Computed values

Sn₄Se₃S (space group Cm, No. 8) by r²SCAN → volume per atom 33 Å³ per atom
palladium indium carbide Pd₃InC (space group Pm3̄m, No. 221) by WC → volume per atom 14 Å³ per atom
scandium nickel arsenide Sc₂NiAs (space group Amm2, No. 38), (001) in-plane biaxial strain of -3% by r²SCAN → volume per atom 17 Å³ per atom
InGa3Sb4 (space group P3m1) by vdW-DF3-opt1 → volume per atom 30 Å³ per atom
Nb-In compound Nb₃In (space group Pm3̄n, No. 223), at p = 12 GPa by optB88-vdW → volume per atom 18 Å³ per atom; vs expt.: Nb3In (Pm-3n) at ambient pressure: volume 18.64 Å³/atom (diffraction)
LaYNi8Ge2 (space group Immm) by r²SCAN+rVV10 → volume per atom 14 Å³ per atom
C11b Cr2Al (space group I4/mmm), -1% uniaxial strain along [100] by HSE → volume per atom 12 Å³ per atom
trigonal Bi₂Cs₃Cl₉ by HSE → volume per atom 36 Å³ per atom
Y-Ir-In compound Y₂Ir₂In (space group Immm, No. 71), (100) in-plane biaxial strain of +3% by PET-OMAD-S (machine-learned potential) → volume per atom 22 Å³ per atom
MoSiGe (space group P3212) by GGA-PBEsol → volume per atom 14 Å³ per atom
HgMg3Te4 (space group Amm2) by GGA-PBEsol → volume per atom 34 Å³ per atom
Au (space group Cmcm, No. 63) by PET-MAD-S 1.6 (machine-learned potential) → volume per atom 18 Å³ per atom; vs expt.: Au (Fm-3m): volume 16.88 Å³/atom (293 K, diffraction)